{"compound": "TiTaSi", "system": "(100) thin film, about 11 Å thick (on the ordered crystal's own axes), with Hf for the outermost Ti", "method": "hybrid DFT (HSE06)", "calculated bandgap energy [eV]": 0.00}
{"compound": "Co2ZnSn4", "space_group": "R-3m", "system": "(10-11)-oriented surface, 10.8 Å film", "method": "r2SCAN+rVV10", "electron work function [eV]": 4.54}
{"compound": "ZrPdSb", "space_group": "Pnma", "system": "(001)-oriented surface, 7.9 Å film", "method": "DFT-PBEsol", "calculated bandgap energy [eV]": 0.00}
{"compound": "MgInAl", "space_group": "P4/nmm", "system": "(100)-oriented surface, 6.2 Å film", "method": "SevenNet-0 (machine-learned potential)", "surface formation energy [J/m^2]": 0.47}
{"compound": "orthorhombic CuGeO3", "space_group": "Pmma", "system": "Cr(Ge) defect, 1 in 6", "method": "DFT (r2SCAN)", "remark": "not the ground state", "net magnetic moment of the simulation cell (spin only) [μB]": 8, "largest local magnetic moment (spin contribution) [μB]": 1.654}
{"compound": "LaTaN2O", "space_group": "Pmc2_1", "system": "Zr(La) defect (8-fold site), 1 in 8", "method": "r2SCAN+D3(BJ)", "ΔE_sub [eV]": 1.53}
{"compound": "RhCoCuAl3", "space_group": "C2", "system": "Ni(Rh) defect, 1 in 4", "method": "DFT-PBEsol", "N(E) within ~0.4 eV of E_F [states/eV per atom]": 0.454}
{"compound": "Sc3SeS2", "space_group": "Immm", "system": "(100)-oriented surface, 5.5 Å film", "method": "r2SCAN+SOC", "N(E) within ~0.2 eV of E_F [states/eV per atom]": 0.586}
{"compound": "TaW2Mo", "space_group": "Immm", "method": "N12", "N(E) within ~0.4 eV of E_F [states/eV per atom]": 0.450}
{"compound": "Nb2Pt3S8Se2", "space_group": "P-3m1", "method": "HSE06+D3(BJ)", "N(E) within ~0.4 eV of E_F [states/eV per atom]": 0.245}
{"compound": "CaRh4P3", "space_group": "P4/mmm", "system": "neutral V(P) defect (8-fold site), 32-atom cell, from the pure elements", "method": "SCAN", "remark": "doubtful: it includes the strain energy of another functional's geometry", "defect formation energy [eV]": 3.25}
{"compound": "pyrite-type PtO2", "system": "(110)-oriented surface, 10.4 Å film", "method": "DFT-PBEsol", "remark": "doubtful: the gap is so narrow that the bands may be crossed or inverted", "calculated bandgap energy [eV]": 0.03, "experimental value": "PtO2 (P-3m1): band gap 1.3 eV (film, optical)"}